{"compound": "RbScCl4", "space_group": "Pbcn", "method": "r2SCAN+rVV10", "minimum Sc–Cl interatomic distance [Å]": 2.40, "minimum Rb–Cl interatomic distance [Å]": 3.21}
{"compound": "BiFe2CmO6", "space_group": "Pmc21", "method": "r2SCAN+U", "Cm 6d electron count per atom (filled states)": 1.2, "centroid of the occupied Cm 6d PDOS (VBM set to zero) [eV]": -3.30, "Cm 5f electron count per atom (filled states)": 7.1, "centroid of the occupied Cm 5f PDOS (VBM set to zero) [eV]": -0.84, "number of 2p electrons per oxygen atom in filled states": 5.0, "O 2p-band center vs. VBM (occupied states) [eV]": -2.77}
{"compound": "MgZn4Ga4", "space_group": "I4/mmm", "method": "DFT (r2SCAN)", "ε2^inter(3 eV)": 8.4, "ε2^inter(5 eV)": 1.4}
{"compound": "TaCr2Si6", "space_group": "C222", "method": "DFT (r2SCAN)", "d ln M/d ln V": 6.22, "bulk modulus (K) [GPa]": 188}
{"compound": "CeGdO2S", "space_group": "P3m1", "method": "DFT (r2SCAN)", "average atomic basin volume of cerium from Bader analysis [Å^3]": 18.4, "average atomic basin volume of gadolinium from Bader analysis [Å^3]": 15.5, "average atomic basin volume of oxygen from Bader analysis [Å^3]": 14.5, "average atomic basin volume of sulfur from Bader analysis [Å^3]": 27.6}
{"compound": "YBi2O4Te", "space_group": "P4/mmm", "method": "DFT (r2SCAN)", "main component Vzz of the EFG tensor at Y [×10²¹ V/m²]": -2.65, "asymmetry parameter η of the Y EFG tensor": 0.00, "main component Vzz of the EFG tensor at Bi [×10²¹ V/m²]": -25.7, "asymmetry parameter η of the Bi EFG tensor": 0.00, "unsigned quadrupole coupling constant (QCC) of Bi [MHz]": 262, "highest nuclear quadrupole resonance frequency of bismuth [MHz]": 43.7}
{"compound": "SrAu3Zn", "space_group": "I4mm", "method": "DFT (r2SCAN)", "volume per atom [Å^3/atom]": 22.1}
{"compound": "Hf3Zr3NbN8", "space_group": "R-3m", "method": "DFT (r2SCAN)", "absorption cross section per particle volume (C_abs/V) for a small sphere immersed in water, 400 to 700 nm [μm²/μm³]": 39, "absorption cross section per particle volume (C_abs/V) for a small sphere immersed in water, 700 to 1350 nm [μm²/μm³]": 4.0}
{"compound": "MnCu4Zn7", "space_group": "P-1", "method": "DFT (r2SCAN)", "formation enthalpy [eV per atom]": -0.07}
{"compound": "La2Cu4GaAl3", "space_group": "P-4m2", "method": "DFT (r2SCAN)", "La 5d PDOS at EF (states/eV/La atom)": 1.33, "La 4f PDOS at EF (states/eV/La atom)": 0.086, "Cu 3d PDOS at EF (states/eV/Cu atom)": 0.15, "Ga 4s PDOS at EF (states/eV/Ga atom)": 0.036, "Ga 4p PDOS at EF (states/eV/Ga atom)": 0.50, "Al 3p PDOS at EF (states/eV/Al atom)": 0.70}
{"compound": "LuCuSn", "space_group": "P63/mmc", "method": "DFT (r2SCAN)", "wavelength of the reflectance dip [nm]": 460, "reflectance at the dip [%]": 36}
{"compound": "AuNbS2", "space_group": "P-6m2", "method": "DFT (r2SCAN)", "volume per atom [Å^3/atom]": 18.8}
{"compound": "Sc2MgCBi", "space_group": "P4/mmm", "method": "DFT (r2SCAN)", "electronic density of states N(EF) with SO coupling [per eV per atom]": 0.37}
{"compound": "NaYb(BH4)4", "space_group": "C2/c", "method": "DFT (r2SCAN)", "elastic constant C46 [GPa]": 0.2}
{"compound": "RbUCl5", "space_group": "C2/c", "method": "r2SCAN+U", "average atomic basin volume of rubidium from Bader analysis [Å^3]": 29.2, "average atomic basin volume of uranium from Bader analysis [Å^3]": 19.2, "average atomic basin volume of chlorine from Bader analysis [Å^3]": 35.9}
{"compound": "CuAgZn2", "space_group": "P4/mmm", "method": "DFT (r2SCAN)", "volume per atom [Å^3/atom]": 14.0}
{"compound": "Cu4ZnSi", "space_group": "Cmcm", "method": "DFT (r2SCAN)", "formation enthalpy [eV per atom]": 0.01}
{"compound": "W2MoTe2Se4", "space_group": "P-6m2", "method": "r2SCAN+rVV10", "energy offset between the first and second valence bands [eV]": 0.49}
{"compound": "Ra2Cu2Cm2Ti2O11", "space_group": "P4/mmm", "method": "r2SCAN+U", "mean net atomic charge of Ra from Bader analysis [e]": 1.62, "mean net atomic charge of Cu from Bader analysis [e]": 1.08, "mean net Bader charge per curium atom [e]": 2.14, "mean net atomic charge of Ti from Bader analysis [e]": 2.37, "mean net atomic charge of O from Bader analysis [e]": -1.31}
{"compound": "EuCu4Ga", "space_group": "Cmmm", "method": "DFT (r2SCAN)", "unsigned quadrupole coupling constant (QCC) of Ga [MHz]": 6.94, "highest nuclear quadrupole resonance frequency of gallium [MHz]": 3.80}
{"compound": "ScNi", "space_group": "Cmcm", "method": "DFT (r2SCAN)", "minimum Ni–Ni interatomic distance [Å]": 2.52, "minimum Sc–Ni interatomic distance [Å]": 2.63}
{"compound": "NiRh2Pt9", "space_group": "P4/mmm", "method": "DFT (r2SCAN)", "Ni 3d PDOS at EF (states/eV/Ni atom)": 1.45, "Rh 4d PDOS at EF (states/eV/Rh atom)": 1.50, "Pt 5d PDOS at EF (states/eV/Pt atom)": 1.00}
{"compound": "CaLa3Pt2", "space_group": "Pmc21", "method": "DFT (r2SCAN)", "hyperbolic bandwidth [eV]": 0.00, "average interband ε₂ between 800 and 2500 nm": 37}
{"compound": "La2RhCu4Ga3", "space_group": "P-4m2", "method": "DFT (r2SCAN)", "reflectivity at 450 nm [%]": 49, "reflectivity at 550 nm [%]": 60, "reflectivity at 633 nm [%]": 63, "reflectivity at 650 nm [%]": 63}
{"compound": "NaLiCO3", "space_group": "P-6", "method": "DFT (r2SCAN)", "conduction-band density-of-states effective mass [m0]": 0.68, "effective density of states at the conduction band edge at room temperature [cm⁻³]": 1.4e+19, "energy offset of the second conduction band from the first [eV]": 0.47, "mh* [m0]": 12, "valence-band density-of-states effective mass [m0]": 9.4, "effective valence band density of states (300 K) [cm⁻³]": 7.2e+20}
{"compound": "Mg3As2", "space_group": "P42/nmc", "method": "DFT (r2SCAN)", "volume per atom [Å^3/atom]": 23.7, "observed": "Mg3As2 (Pn-3m): volume = 22.70 Å³/atom (diffraction)"}
{"compound": "Ni4PtAl5", "space_group": "P4/mmm", "method": "DFT (r2SCAN)", "calculated VBM–CBM gap [eV]": 0.00}
{"compound": "Y3Mg2Au3Sn", "space_group": "Amm2", "method": "DFT (r2SCAN)", "hyperbolic bandwidth [eV]": 0.00, "average interband ε₂ between 800 and 2500 nm": 32}
{"compound": "V2PdPt5", "space_group": "Pbam", "method": "DFT (r2SCAN)", "magnitude of the V spin magnetic moment with spin-orbit coupling [μB]": 1.66, "total spin magnetization with SOC [μB per formula unit]": 2.81}
{"compound": "W2Ir3B5", "space_group": "Imm2", "method": "DFT (r2SCAN)", "main component Vzz of the EFG tensor at W [×10²¹ V/m²]": 14.2, "asymmetry parameter η of the W EFG tensor": 0.70}
{"compound": "C18H14ClP", "space_group": "P-1", "method": "r2SCAN with spin–orbit coupling", "valence-band spin splitting [meV]": 0.00, "valence-band spin-splitting constant [eV Å]": 0.00, "conduction-band spin splitting [meV]": 0.00, "SOC-induced spin-splitting parameter α (conduction band) [eV Å]": 0.00}
{"compound": "Hf2Cr4Ge5", "space_group": "Ibam", "method": "DFT (r2SCAN)", "minimum Cr–Ge interatomic distance [Å]": 2.48, "minimum Hf–Ge interatomic distance [Å]": 2.69}